DFT results

- RbMoO$_{3}$(IO$_{3}$) (rubidium molybdenyl iodate) (Pna2$_{1}$, no. 33): DFT-r2SCAN splitting of the top two valence bands 0.00 eV
- Ni$_{5}$Co (C2/m, no. 12): DFT-r2SCAN site-projected magnetic moment of Co 1.99 μB
- Ga$_{3}$NiAc$_{4}$O$_{12}$ (I4/mmm, no. 139): DFT-HSE06 maximum absolute site-projected moment within Ni spheres 0.91 μB
- TaZr$_{3}$C$_{4}$ (Pm-3m, no. 221): DFT-r2SCAN absorptive part of the interband relative permittivity at 0.5 eV 14, absorptive part of the interband relative permittivity at 0.75 eV 9.7, absorptive part of the interband relative permittivity at 1 eV 7.0, absorptive part of the interband relative permittivity at 1.25 eV 6.1, absorptive part of the interband relative permittivity at 1.5 eV 6.5, absorptive part of the interband relative permittivity at 2 eV 9.5
- RuAl5 (I4/mcm): DFT-r2SCAN mean Ru Bader volume 38.8 Å3, mean Al Bader volume 12.1 Å3
- C12H16N4O6S (P21): r2SCAN+rVV10 computed direct gap E$_{g}$^dir 3.59 eV
- LiC$_{3}$O$_{3}$N$_{3}$H$_{3}$Cl (R3m, no. 160): r2SCAN+rVV10 volume per atom 11 Å3/atom; vs measured: volume 11.57 Å³/atom (298 K, diffraction)
- SiTe$_{2}$ (silicon ditelluride) (P2$_{1}$/c, no. 14): r2SCAN+rVV10 bulk modulus 15 GPa
- VMg$_{4}$N$_{4}$ (P-1, no. 2): DFT-r2SCAN V 3d electron count per atom (filled states) 3.3, barycentre of the filled part of the V 3d band referenced to the valence band edge E$_{v}$ -4.85 eV, N 2p electron count per atom (filled states) 4.7, barycentre of the filled part of the N 2p band referenced to the valence band edge E$_{v}$ -4.58 eV
- GaRh (P2$_{1}$3, no. 198): DFT-r2SCAN absorptive part of the interband relative permittivity at 0.5 eV 80, absorptive part of the interband relative permittivity at 0.75 eV 30, absorptive part of the interband relative permittivity at 1 eV 32, absorptive part of the interband relative permittivity at 1.25 eV 27, absorptive part of the interband relative permittivity at 1.5 eV 35, absorptive part of the interband relative permittivity at 2 eV 24
- Y$_{4}$C$_{2}$Se (R-3m, no. 166): r2SCAN+rVV10 (remark: elastically unstable) mass density 5.03 g/cm³
- Os$_{4}$Er$_{3}$Ge$_{13}$ (Pm-3n, no. 223): DFT-r2SCAN D(E$_{F}$) 0.32 per eV per atom
- InCa$_{2}$Ge$_{2}$ (P4/mbm, no. 127): DFT-r2SCAN absorptive part of the interband relative permittivity at 3 eV 14, absorptive part of the interband relative permittivity at 5 eV 6.0
- CrMn2Fe (P4/mmm): DFT-r2SCAN real part of the dielectric constant at a wavelength of 633 nm 14, imaginary permittivity ε″ at 633 nm 22
- Ir$_{2}$MgSr$_{2}$ (Immm, no. 71): DFT-r2SCAN Ir 5d electron count per atom (filled states) 8.5, mean energy of the filled iridium 5d states measured from the Fermi level -2.18 eV
- PdCo$_{6}$Ti$_{5}$ (Cmmm, no. 65): DFT-r2SCAN C$_{44}$ 95.8 GPa, C$_{55}$ 100 GPa, C$_{66}$ 54.3 GPa
- Ga$_{4}$Mg (I4/mmm, no. 139): DFT-r2SCAN intensity reflection coefficient at 450 nm 75 %, intensity reflection coefficient at 550 nm 75 %, intensity reflection coefficient at 633 nm 70 %, intensity reflection coefficient at 650 nm 69 %
- SrMnO3 (C2/c): r2SCAN+U principal component of the electric field gradient at the strontium site 4.88 ×10²¹ V/m², electric field gradient asymmetry η at the strontium nucleus 0.37, size of the Sr NMR quadrupolar coupling C$_{Q}$ 36.0 MHz, highest NQR transition frequency for Sr 5.94 MHz, principal component of the electric field gradient at the manganese site -2.59 ×10²¹ V/m², electric field gradient asymmetry η at the manganese nucleus 0.80
- RhLa$_{6}$Se$_{3}$S$_{2}$ (C2/m, no. 12): r2SCAN+rVV10 ratio of absorption cross-section to particle volume for a small sphere suspended in water at wavelengths of 400 to 700 nm 19 μm²/μm³, ratio of absorption cross-section to particle volume for a small sphere suspended in water at wavelengths of 700 to 1350 nm 16 μm²/μm³
- Al$_{5}$Fe$_{2}$Zr$_{4}$ (P2/m, no. 10): DFT-r2SCAN plasma frequency 3.09 eV, root-mean-square Fermi velocity 3.71 ×10⁵ m/s, ρλ 20.3 ×10⁻¹⁶ Ω m², min. plasma freq. 2.57 eV, maximum Drude plasma frequency 3.75 eV, ρλ product along the best axis 14.5 ×10⁻¹⁶ Ω m²
- NiRa$_{2}$Sb$_{2}$ (C2/m, no. 12): r2SCAN+rVV10 D(E$_{F}$) 0.66 per eV per atom
- ScSe$_{2}$ (C2/m, no. 12): DFT-r2SCAN formation energy per atom -1.5 eV/atom
- Zn$_{2}$MgCa$_{8}$ (C2/m, no. 12): DFT-r2SCAN saturation magnetisation μ_0M_s 0.004 T, spin polarisation at the Fermi level 19 %
- Sc5Se7 (C2/m): DFT-r2SCAN ratio of absorption cross-section to particle volume for a small sphere suspended in water at wavelengths of 400 to 700 nm 4.5 μm²/μm³, ratio of absorption cross-section to particle volume for a small sphere suspended in water at wavelengths of 700 to 1350 nm 4.0 μm²/μm³
- MoEu$_{2}$KO$_{6}$ (C2/m, no. 12): DFT-r2SCAN net magnetization 1.3 μB per atom
- YbCaAsCl (R3m, no. 160): r2SCAN+rVV10 absorptive part of the interband relative permittivity at 3 eV 4.1, absorptive part of the interband relative permittivity at 5 eV 4.6
- K2NaUCl6 (P21/c): r2SCAN+U unsigned on-site spin magnetic moment (U, w/ SOC) 2.61 μB, total spin moment M$_{spin}$ with spin–orbit coupling (SOC) 2.90 μB per formula unit
- CoFe$_{5}$Ge$_{6}$ (P2/m, no. 10): DFT-r2SCAN bulk modulus 124 GPa
- IrAuBr$_{4}$ (C2/c, no. 15): r2SCAN+rVV10 distance to the convex hull 83 meV per atom, crystal binding energy relative to isolated atoms 3.10 eV/atom, mass density 6.30 g/cm³, heat of formation with spin-orbit effects included -0.199 eV/atom
- C$_{21}$H$_{15}$ClO (Cc, no. 9): r2SCAN+rVV10 CBM effective mass 7.40 m_e
- PtSr$_{3}$O$_{6}$ (R-3, no. 148): DFT-r2SCAN shear modulus μ 29.3 GPa, E-modulus 79.7 GPa, Poisson's ratio (μ) 0.36, mass density 5.76 g/cm³, bulk modulus −V(∂P/∂V) 94.9 GPa, universal elastic anisotropy index 0.52
- Ca3MnNi8 (R3m): DFT-r2SCAN principal component of the electric field gradient at the manganese site -0.38 ×10²¹ V/m², electric field gradient asymmetry η at the manganese nucleus 0.00, size of the Mn NMR quadrupolar coupling C$_{Q}$ 2.99 MHz, highest NQR transition frequency for Mn 0.898 MHz